Simulation summary

We ran vdW-DF-cx on ScAgO2 in P63/mmc and found that its calculated bandgap energy is 2.15 eV. In the lab, ScAgO2 (R-3m) shows an optical gap of 3.8 eV (powder, diffuse reflectance). When zinc-blende boron arsenide (ε_[001] = +3%, uniaxial) is calculated with HSE06, the calculated bandgap energy is 1.56 eV. In experiments on unstrained BAs (F-43m), the band gap is 1.8 eV (approximate value). When LuSc3N4 in P-6m2 is calculated with B3PW91, the calculated bandgap energy is 1.82 eV. When AgLaTe in P4/nmm (ε_[100] = -1.5%, uniaxial) is calculated with r2SCAN, the calculated bandgap energy is 0.00 eV. When Ag2CuSn in P4/mmm is calculated with HISS+SOC, the calculated bandgap energy is 0.00 eV. We ran r²SCAN+D3(BJ) on SnCd3SeTe3 in R3m and found that its calculated bandgap energy is 0.92 eV. When Ga2Ti3HfN2 in P3m1 (in the HfV3Ga2N2 lattice) is calculated with PBEsol, the calculated bandgap energy is 0.00 eV. We ran PBEsol on Al2GaAs2P in Cm and found that its calculated bandgap energy is 1.31 eV.